- scheelite-type BaWO4: r2SCAN meta-GGA magnetic moment per atom 0.00 μB/atom
- Sc2Si (Pnma): PBEsol, Reuss's bound at 300 K bulk modulus in the Reuss approximation at 300 K calculated with the PBEsol functional 79.0 GPa
- ordered Cd0.75Zn0.25O (Pmn2_1): Boltzmann equation in r2SCAN relative coherence contribution to the lattice thermal conductivity at 300 K (BTE, r2SCAN) 3.00 %, anisotropy factor κ_lat(max)/κ_lat(min) at T = 300 K from the BTE with the r2SCAN meta-GGA 1.46, lattice thermal conductivity along the least conductive direction at 300 K (BTE, r2SCAN) 5.63 W/m·K, r2SCAN Boltzmann-equation mean phonon linewidth relative to frequency at 300 K 1.30 %, directionally averaged lattice contribution to the thermal conductivity at 300 K (DFT, r2SCAN) 6.79 W/m·K
- SrCl4 (P-1): HSE06 hybrid DFT calculated lowest direct bandgap 4.03 eV
- In2GeSe (I-42d): Boltzmann equation in r2SCAN+rVV10 relative coherence contribution to the lattice thermal conductivity at 300 K (BTE, r2SCAN) 2.00 %, anisotropy factor κ_lat(max)/κ_lat(min) at T = 300 K from the BTE with the r2SCAN meta-GGA 1.05, lattice thermal conductivity along the least conductive direction at 300 K (BTE, r2SCAN) 6.21 W/m·K, r2SCAN Boltzmann-equation mean phonon linewidth relative to frequency at 300 K 1.60 %, mean phonon thermal conductivity κph at 300 K calculated using r2SCAN with van der Waals corrections 6.43 W/m·K
- cristobalite-like BPO4: r2SCAN meta-GGA volume per atom 10.5 Å3/atom [expt.: volume = 10.38 Å³/atom (diffraction)]
- Ti3Si2 (P4/mbm): r2SCAN meta-GGA degree of current spin polarization (negative when minority-spin dominated) 0.00 %, smallest principal value of the plasma frequency tensor 2.91 eV, ωp (maximum over directions) 4.33 eV, ρλ 13.0 10⁻¹⁶ Ω m², ρλ figure of merit along the optimum axis 8.2 10⁻¹⁶ Ω m², resistivity–mean free path product along the least favorable axis 18.5 10⁻¹⁶ Ω m²
- Sc5Se3 (Pnma), (010) slab: r2SCAN meta-GGA work function φ 3.09 eV
- NdAg8Zn4 (I4/mmm), (110) slab: r2SCAN meta-GGA work function φ 3.84 eV
- Mg4TeSe3 (R3m): r2SCAN+rVV10 volume per atom 27.8 Å3/atom
- Li2C2 (Immm): r2SCAN+rVV10 calculated bandgap 3.71 eV
- 6H-BaTiO3: G0W0@r2SCAN calculated lowest direct QP bandgap (G0W0, before subtracting the exciton binding energy) 3.60 eV
- Tc3Tl2S2 (C2/m): r2SCAN+rVV10 degree of current spin polarization (negative when minority-spin dominated) -28 %, √⟨v_F²⟩ 2.82 10⁵ m/s, smallest principal value of the plasma frequency tensor 1.08 eV, ρλ 27.3 10⁻¹⁶ Ω m², ρλ figure of merit along the optimum axis 15.9 10⁻¹⁶ Ω m², resistivity–mean free path product along the least favorable axis 91.5 10⁻¹⁶ Ω m²
- zircon-type TaBO4: HSE06 hybrid DFT calculated lowest direct bandgap 5.30 eV, calculated Eg (with SOC) 5.26 eV, theoretical density 8.04 g/cm3, ΔE vs. competing phases -56 meV/atom [expt.: density = 7.86 g/cm³ (behierite)]
- Li3Al2 (R-3m): r2SCAN meta-GGA r2SCAN electron-phonon resistivity at 300 K in the lowest-resistivity direction 9.79 uOhm cm
- Ag2SnTe2Se (Cmc2_1): r2SCAN+rVV10, averaged at 300 K average hole effective mass 1.19 mₑ
- CuAsTe (Pnma): r2SCAN meta-GGA bandwidth of hyperbolic dispersion 0.00 eV, metric chroma (C*) 1, lightness L* 69.3, a* 1, colour coordinate b* 0.0, lowest principal plasma energy 1.72 eV
- RbBiO2 (C2/c): HSE06 hybrid DFT calculated bandgap 2.96 eV
- NaCaSiO3(OH) (P21): r2SCAN meta-GGA ΔEf -2.63 eV atom⁻¹
- Pd3Se4 (R-3m): optB86b-vdW volume per atom 19.5 Å3/atom
- Mg2CdSe3 (Cmc2_1), carriers: holes: full matrix elements in PBEsol, on HSE06's bands μp (full-matrix-element calculation) 20 cm2/V·s
- Ag2CuSbS4 (I-4): r2SCAN meta-GGA calculated bandgap 0.18 eV
- VO(PO4) (P4/n), (001) slab: r2SCAN meta-GGA surface energy σ 0.13 J/m²
- ZnIn4P4S (R3m), (11-23) slab: r2SCAN meta-GGA (remark: may be polar) surface energy σ 0.81 J/m²